Computed values

Q: What does vdW-DF-cx give for CdSe in Fm-3m ((110)-plane biaxial strain: -2.4%) (remark: without LO-TO splitting)?
A: The top zone-centre optical mode is 143 cm^-1.
Measurements on unstrained CdSe (wurtzite, P63mc) find a zone-centre TO phonon of 172 cm⁻¹ (E1 (E perpendicular to c)).

Q: What does r2SCAN+D4 give for Rb3LuBrCl5 in P1 (remark: doubtful: it includes the strain energy of another functional's geometry)?
A: The formation energy is -2.4 eV/atom.

Q: What does HSE06 give for HfTiGe₂C₄ in P3m1?
A: The V/N is 13 Å^3/atom.

Q: What does PBEsol give for YNiSiN in P4/nmm?
A: The V/N is 13 Å^3/atom.

Task: estimate the LDA result for CsScS₂ in P6₃/mmc (uniaxial strain ∥ [1-100]: -4.5%) (remark: without LO-TO splitting).
Answer: top zone-centre optical mode 386 cm^-1

Q: What does PET-OMAD-S (machine-learned potential) give for Cu2Hg2Ga2TeS5 in P1 (remark: without LO-TO splitting)?
A: The top zone-centre optical mode is 346 cm^-1.

Q: What does PBEsol give for RbLaO2 in R-3m?
A: The V/N is 19 Å^3/atom.
Experiment gives it a volume of 19.82 Å³/atom (diffraction).

Task: estimate the HISS result for Zr₂TiAu in P4/mmm.
Answer: lowest zone-center optical phonon frequency (negative if imaginary) 92.64 cm^-1